r2SCAN, from the optical spectrum predicts that B20 manganese silicide has a free-carrier plasma frequency ωp of 2.86 eV. Experimentally, MnSi (P213) has a plasma energy of 2.32 eV (from 10 to 300 K, by infrared reflectance and ellipsometry, on a single crystal).
r2SCAN+rVV10 predicts that the (010) surface of yttrium indium telluride (Y3InTe2) (Immm) has a surface energy per unit area of 0.73 J/m^2.
r2SCAN+rVV10 predicts that hafnium germanide (Hf5Ge3) (P6_3/mcm) has a calculated band gap of 0.00 eV. In the lab, it shows a band gap of 0 eV (metallic, no gap).
r2SCAN+U predicts that NiMnO2F2 (P2/c) has a ρ_calc of 5.03 g/cm³ and a ΔE vs. competing phases of 42 meV/atom.
r²SCAN gives La12Ni6Sb (Im-3) an enthalpy of formation of -0.35 eV/atom.
r2SCAN+rVV10 predicts that chalcopyrite-type ZGP(102) has a surface energy per unit area of 1.08 J/m^2.
a model fitted to full electron-phonon transport (PBEsol, on bands fitted to HSE06's, with spin-orbit coupling) predicts that Cs2HgGeTe4 (I-42m) has an n-type PF_max (averaged over directions, model fitted to full electron-phonon matrix elements) of 4.8 μW/(cm K²).
strained cells' levels (r2SCAN, without spin-orbit coupling) predicts that calcium lead telluride (CaPb3Te4) (R-3m) (temperature: 600, bands: hse06, carriers: holes, doping: 19) has a valence-band deformation potential of 2.7 eV.
r²SCAN gives lead tin sulfide (Pb4SnS5) (R-3m) a magnetization M of 0.00 μB/atom.
Boltzmann equation in r2SCAN, with W's mass set to 24.3 gives magnesium tungsten nitride (Mg3WN4) (Pmn2_1) (temperature: 300, mass of: W, mass: 24.3) a κl,avg (300 K, BTE, r2SCAN, mass of one element modified) of 43.88 W/(m K), a largest principal value of the r2SCAN BTE lattice thermal conductivity tensor at 300 K with the mass of one element artificially altered of 47.23 W/(m K), a smallest principal component of the lattice thermal conductivity tensor at 300 K from the Boltzmann transport equation with r²SCAN and a modified mass for one element of 40.05 W/(m K), a lattice thermal conductivity anisotropy κ_max/κ_min at 300 K with one element's mass changed (BTE, r2SCAN) of 1.18, an orientationally averaged lattice thermal conductivity κl at 300 K with monoisotopic elements and mass substitution on one species (Peierls–Boltzmann equation, r2SCAN) of 46.42 W/(m K) and an average frequency-normalised phonon broadening at 300 K from Boltzmann transport in r2SCAN with a modified mass for one element of 0.60 %.
r²SCAN predicts that rock-salt lead(II) telluride has a r2SCAN λep at a hole doping of 0.1 h⁺/atom of 0.62, a logarithmic average frequency of the Eliashberg function α²F(ω) from r2SCAN with 0.1 doped holes per atom of 6.7 meV, a superconducting critical temperature Tc at a hole doping of 0.1 per atom (anisotropic theory, r2SCAN) of 2.1 K and a superconducting critical temperature Tc at a hole concentration of 0.1 per atom in r2SCAN of 1.8 K. As measured, PbTe (Fm-3m) has a superconducting temperature of 1.4 K (Tl-doped, maximum, p-type).
GGA-PBEsol gives beryllium cadmium tin phosphide (BeCdSn2P4) (I-4) (temperature: 300) a PBEsol phonon thermal conductivity in the c direction at 300 K from the Boltzmann transport equation of 16.59 W/(m K).
r²SCAN gives intermetallic YMgCo2Ni2(100) (Imm2) a surface energy per unit area of 1.74 J/m^2.
HSE gives barium gadolinium copper oxide (Ba2GdCu3O6) (P4/mmm) an integrated molar absorption coefficient of the strongest IR line at the HSE06 level of 1842 km/mol per formula unit, a total IR intensity per unit volume (HSE06) of 39.01 km/mol per Å³, a fraction of the total IR intensity in the strongest line (HSE06) of 26 % and a HSE06 maximum zone-center phonon frequency without the non-analytical term correction of 636 1/cm.
r2SCAN+rVV10 gives Li2CdGeS4 (Pmn21) an enthalpy of formation of -1.00 eV/atom.
Boltzmann equation in the hybrid HSE06 gives ZnAlPS (R3m) a coherence fraction κC/κL at 300 K (HSE06, BTE) of 0.41 %, a HSE06 Boltzmann-transport lattice thermal conductivity anisotropy (highest/lowest direction) at 300 K of 1.18, a lattice contribution to the thermal conductivity at 300 K, minimized over direction (Boltzmann equation, HSE06 hybrid functional) of 19.70 W/(m K), an average frequency-normalised phonon broadening at 300 K at the HSE06 level of 0.8 % and an orientation-averaged phonon thermal conductivity at 300 K calculated with the HSE06 hybrid functional of 22.1 W/(m K).